Calculated properties

La2WMoN6 (#25)
functional: SCAN
density of states within about 0.2 eV of the Fermi energy: 0.074 states/eV per atom

wurtzite indium(III) phosphide
functional: HSE06
calculated band gap: 1.28 eV
experiment: InP (P63mc): band gap = 1.42 eV (nanostructure, 300 K, photoluminescence)

trigonal selenium (#154), (0001) biaxial strain, ε = +1%
functional: HSE06@PBE
calculated band gap: 1.11 eV
experiment: unstrained Se (P3121): band gap = 1.86 eV

Si5P6O25 (#148), (0001) biaxial strain, ε = +3.6%
functional: PBE
lattice constant a: 8.268 angstrom
c-axis length: 23.76 angstrom
mass density: 2.571 g cm⁻³
mean NN distance: 1.569 angstrom
minimum first-shell coordination distance d_min of Si: 1.605 angstrom
d_max from Si to its first coordination shell: 1.808 angstrom

ordered Mo0.25W0.75S2 (#44)
functional: GFN1-xTB (tight binding)
electron effective mass: 0.83 m_e

Ba2TiSnO6 (#123), (110) biaxial strain, ε = +3%
functional: rigid-ion Morse (force field)
cell volume per atom: 13.9 Å^3/atom

ordered Ta0.5Nb0.5C (#174), pressure: 8 GPa
functional: PBEsol
density of states within about 0.4 eV of the Fermi energy: 0.556 states/eV per atom

CaCdPt5Zn5 (P3m1), on the lattice of CaCdNi5Zn5
functional: r²SCAN
calculated band gap: 0.00 eV

ScGa2AlO6 (#146)
functional: r²SCAN
calculated lowest direct band-gap energy E_dir: 4.963 eV

Fe3PbSn (#166)
functional: SevenNet-l3i5 (machine-learned potential)
remark: without LO-TO splitting
top zone-centre optical mode: 238 cm^-1

HfZrTi2O8 (Imm2), +1.6% biaxial strain in the (001) plane, other dimensions held
functional: PBE
calculated lowest direct band-gap energy E_dir: 2.521 eV

AuLuCl4 (C2/m)
functional: PBE+D3(BJ)
electron effective mass: 0.56 m_e

Co3Pd (Imm2), no spin
functional: LDA
density of states within about 0.4 eV of the Fermi energy: 2.536 states/eV per atom

InGa2As2Sb (#44)
functional: PBEsol
cell volume per atom: 26.3 Å^3/atom

rock-salt aluminum arsenide
functional: r²SCAN
K0: 91 GPa
experiment: AlAs (F-43m): bulk modulus = 74 GPa (X-ray diffraction in a diamond anvil cell)

Mo2Ti2Si3Ge (#6)
functional: PBE
remark: doubtful: it includes the strain energy of another functional's geometry
E_f: -0.33 eV/atom

Ta2O5 (Pmm2), -1% biaxial strain in the (001) plane
functional: PET-OMat-S (machine-learned potential)
cell volume per atom: 12.6 Å^3/atom
experiment: unstrained Ta2O5 (Pmmm): volume = 12.73 Å³/atom (diffraction)

Mo2Ir (#225), pressure: 3 GPa
functional: r²SCAN
density of states within about 0.2 eV of the Fermi energy: 0.860 states/eV per atom
average vF: 3.992 10⁵ m/s

KTl2CrF6 (#225)
functional: PBE+U
magnetic moment: 0.30 μB/atom

SiHfCN (#123)
functional: PBE
remark: doubtful
E_f: -0.23 eV/atom

LuTlPI (#160)
functional: PBE+D3
electron effective mass: 0.59 m_e

GdScO3 (gadolinium scandate) (#62), +1.6% [010] uniaxial strain, lateral dimensions fixed
functional: PET-OMat-S (machine-learned potential)
strain energy Es: 2.137 meV per atom
uniaxial stress (tension positive): 3.228 GPa

MoSeTe (#187), +2.4% equibiaxial strain in (0001), other strain components zero
functional: LDA
calculated lowest direct band-gap energy E_dir: 0.352 eV

NaBiHf2O6 (#99)
functional: r²SCAN
mass density: 8.192 g cm⁻³
mean NN distance: 2.098 angstrom
lattice constant a: 5.776 angstrom
c-axis length: 4.162 angstrom
mean bond length between the Hf site and its 6 nearest neighbours: 2.071 angstrom